Simulation summary

Cu2ZnSnO4 (space group P-3m1), at 2 GPa | LDA | lattice parameter a: 3.181 angstrom | unit cell dimension c: 11.34 angstrom | mass per unit volume: 6.270 g/cm3 | average nearest-neighbor distance: 1.860 angstrom | shortest center-to-vertex distance in the Sn coordination polyhedron: 2.147 angstrom | maximum distance from Sn to its first-shell neighbors: 2.147 angstrom
LaAgSeTe (space group R3m), at p = 4 GPa | PBE+D3(BJ) (remark: doubtful: the cells may differ in a second way, such as a distortion that only some of them made, so their differences needn't come from the stated change) | lattice parameter a: 4.715 angstrom | unit cell dimension c: 15.61 angstrom | mass per unit volume: 7.515 g/cm3 | average nearest-neighbor distance: 2.825 angstrom | shortest center-to-vertex distance in the Ag coordination polyhedron: 2.767 angstrom | maximum distance from Ag to its first-shell neighbors: 2.767 angstrom
SnSi4C3Ge2 (space group R3m), at p = 4 GPa | LDA | lattice parameter a: 3.411 angstrom | unit cell dimension c: 43.33 angstrom | mass per unit volume: 4.706 g/cm3 | average nearest-neighbor distance: 2.000 angstrom | shortest center-to-vertex distance in the Si coordination polyhedron: 1.847 angstrom | maximum distance from Si to its first-shell neighbors: 2.297 angstrom
Ba2YNbO6 (space group Fm-3m), (111) biaxial strain, ε = +1% | PBE | lattice parameter a: 8.542 angstrom | mass per unit volume: 5.889 g/cm3 | average nearest-neighbor distance: 2.231 angstrom | shortest center-to-vertex distance in the Nb coordination polyhedron: 2.014 angstrom | maximum distance from Nb to its first-shell neighbors: 2.014 angstrom | strain component in the direction normal to (111): -0.806 % [measured: unstrained Ba2YNbO6 (Fm-3m): a = 8.441 Å (X-ray powder diffraction); unstrained Ba2YNbO6 (Fm-3m): density 6.11 g/cm³]
CdAuP3 (space group C2/m), (010) biaxial strain, ε = -3% | PBEsol | lattice parameter a: 6.084 angstrom | length of lattice vector b: 15.10 angstrom | unit cell dimension c: 4.702 angstrom | mass per unit volume: 7.010 g/cm3 | average nearest-neighbor distance: 2.302 angstrom | shortest center-to-vertex distance in the P coordination polyhedron: 2.188 angstrom
alpha-SnS (space group Pnma) | rVV10 | lattice parameter a: 11.53 angstrom | length of lattice vector b: 4.066 angstrom | unit cell dimension c: 4.432 angstrom | mass per unit volume: 4.821 g/cm3 | average nearest-neighbor distance: 2.682 angstrom [measured: a = 11.201, b = 3.988, c = 4.332 Å (powder XRD, on the paper's own axes), density 5.197 g/cm³ (herzenbergite, GeS type, 298 K, X-ray diffraction)]
Ge3Si11 (space group Imm2), under uniaxial strain of +3% in the [100] direction | PBEsol | lattice parameter a: 3.992 angstrom | length of lattice vector b: 3.871 angstrom | unit cell dimension c: 37.87 angstrom | mass per unit volume: 2.990 g/cm3 | average nearest-neighbor distance: 2.373 angstrom | shortest center-to-vertex distance in the Si coordination polyhedron: 2.359 angstrom
EuPd2 (space group Fd-3m) | PBEsol | lattice parameter a: 7.664 angstrom | mass per unit volume: 10.77 g/cm3 | average nearest-neighbor distance: 2.866 angstrom [measured: a = 7.763 Å]
FeSb (space group P63/mmc), spins alternating (0001) planes | PBE | lattice parameter a: 3.963 angstrom | unit cell dimension c: 5.027 angstrom | mass per unit volume: 8.626 g/cm3 | average nearest-neighbor distance: 2.562 angstrom [measured: FeSb (NiAs type, P63/mmc): a = 4.06, c = 5.13 Å (composition may deviate from nominal); FeSb (hexagonal, P63/mmc): density 8.05 g/cm³ (X-ray diffraction)]
ordered Na0.75Li0.25S (space group P-3m1), (0001) biaxial strain, ε = -1.2% | LDA | lattice parameter a: 4.242 angstrom | unit cell dimension c: 9.647 angstrom | mass per unit volume: 2.255 g/cm3 | average nearest-neighbor distance: 2.452 angstrom | shortest center-to-vertex distance in the Na coordination polyhedron: 2.676 angstrom | maximum distance from Na to its first-shell neighbors: 2.835 angstrom
ZrGeSi4N8 (space group Pm), (001) biaxial strain, ε = -2.4% | PBE | lattice parameter a: 7.732 angstrom | length of lattice vector b: 2.957 angstrom | unit cell dimension c: 8.001 angstrom | mass per unit volume: 3.952 g/cm3 | average nearest-neighbor distance: 1.760 angstrom | shortest center-to-vertex distance in the N coordination polyhedron: 1.703 angstrom
HfSnPtSe6 (space group P3m1), -1% uniaxial strain along [1-100] | PBE+D3(BJ) | lattice parameter a: 3.740 angstrom | unit cell dimension c: 17.17 angstrom | mass per unit volume: 7.666 g/cm3 | average nearest-neighbor distance: 2.629 angstrom | shortest center-to-vertex distance in the Se coordination polyhedron: 2.516 angstrom | maximum distance from Se to its first-shell neighbors: 2.714 angstrom
GeSiN2O (space group Cm), (001) biaxial strain, ε = +2% | PBEsol | lattice parameter a: 5.749 angstrom | length of lattice vector b: 9.293 angstrom | unit cell dimension c: 4.963 angstrom | mass per unit volume: 3.625 g/cm3 | average nearest-neighbor distance: 1.723 angstrom | shortest center-to-vertex distance in the N coordination polyhedron: 1.721 angstrom
ordered Cs0.5Na0.5Cl (space group R-3m), (0001) biaxial strain, ε = +3% | PBE | lattice parameter a: 4.577 angstrom | unit cell dimension c: 22.19 angstrom | mass per unit volume: 2.807 g/cm3 | average nearest-neighbor distance: 3.133 angstrom | shortest center-to-vertex distance in the Cl coordination polyhedron: 3.026 angstrom | maximum distance from Cl to its first-shell neighbors: 3.026 angstrom
Ge2Sc2Te5 (space group P-3m1), P-3m1 order with 29% unlike pairs | rev-vdW-DF2 | lattice parameter a: 4.169 angstrom | unit cell dimension c: 17.06 angstrom | mass per unit volume: 5.647 g/cm3 | average nearest-neighbor distance: 2.917 angstrom
CuAu-type CuInSe2, (001) biaxial strain, ε = +2% | r2SCAN | lattice parameter a: 4.209 angstrom | unit cell dimension c: 5.625 angstrom | mass per unit volume: 5.605 g/cm3 | average nearest-neighbor distance: 2.487 angstrom | shortest center-to-vertex distance in the Se coordination polyhedron: 2.439 angstrom | maximum distance from Se to its first-shell neighbors: 2.631 angstrom [measured: unstrained CuInSe2 (chalcopyrite, I-42d): density 5.77 g/cm³]
HfZrAs3Se (space group P4mm), (110) biaxial strain, ε = +3% | LDA | lattice parameter a: 3.762 angstrom | unit cell dimension c: 8.144 angstrom | mass per unit volume: 8.271 g/cm3 | average nearest-neighbor distance: 2.711 angstrom | shortest center-to-vertex distance in the Hf coordination polyhedron: 2.765 angstrom | maximum distance from Hf to its first-shell neighbors: 2.895 angstrom
W2MoVS8 (space group Pmm2) | PBE+D3(BJ) | lattice parameter a: 3.150 angstrom | length of lattice vector b: 11.88 angstrom | unit cell dimension c: 5.463 angstrom | mass per unit volume: 6.261 g/cm3 | average nearest-neighbor distance: 2.378 angstrom | shortest center-to-vertex distance in the Mo coordination polyhedron: 2.384 angstrom
ordered PtGe0.5Si0.5 (space group Pmn21) | PBEsol | lattice parameter a: 3.626 angstrom | length of lattice vector b: 5.708 angstrom | unit cell dimension c: 6.002 angstrom | mass per unit volume: 13.12 g/cm3 | average nearest-neighbor distance: 2.459 angstrom
Ti8CN3 (space group C222), (001) biaxial strain, ε = +2.4% | r2SCAN | lattice parameter a: 6.025 angstrom | length of lattice vector b: 9.103 angstrom | unit cell dimension c: 5.778 angstrom | mass per unit volume: 4.580 g/cm3 | average nearest-neighbor distance: 2.089 angstrom | shortest center-to-vertex distance in the C coordination polyhedron: 2.101 angstrom
KCaZrTaO6 (space group F-43m), at p = 2 GPa | r2SCAN | lattice parameter a: 8.090 angstrom | mass per unit volume: 5.611 g/cm3 | average nearest-neighbor distance: 2.162 angstrom | shortest center-to-vertex distance in the Ca coordination polyhedron: 2.861 angstrom | maximum distance from Ca to its first-shell neighbors: 2.861 angstrom | relative change in volume ΔV/V_0: -1.049 %
Ti5C2N3 (space group I4/mmm), (110) biaxial strain, ε = +0.5% | PBEsol | lattice parameter a: 3.001 angstrom | unit cell dimension c: 21.30 angstrom | mass per unit volume: 5.287 g/cm3 | average nearest-neighbor distance: 2.114 angstrom | shortest center-to-vertex distance in the C coordination polyhedron: 2.114 angstrom | maximum distance from C to its first-shell neighbors: 2.138 angstrom
ordered Zr0.5Ti0.5O2 (space group Pmc21) | PBE | lattice parameter a: 3.351 angstrom | length of lattice vector b: 5.317 angstrom | unit cell dimension c: 7.578 angstrom | mass per unit volume: 4.996 g/cm3 | average nearest-neighbor distance: 2.009 angstrom [measured: Zr0.5Ti0.5O2 (orthorhombic, Pbcn): density 5.15 g/cm³ (theoretical density from unit cell)]
InBNSb (space group P3m1), -1.2% biaxial strain in the (0001) plane | r2SCAN | lattice parameter a: 3.577 angstrom | unit cell dimension c: 6.153 angstrom | mass per unit volume: 6.366 g/cm3 | average nearest-neighbor distance: 1.891 angstrom | shortest center-to-vertex distance in the Sb coordination polyhedron: 2.288 angstrom | maximum distance from Sb to its first-shell neighbors: 2.288 angstrom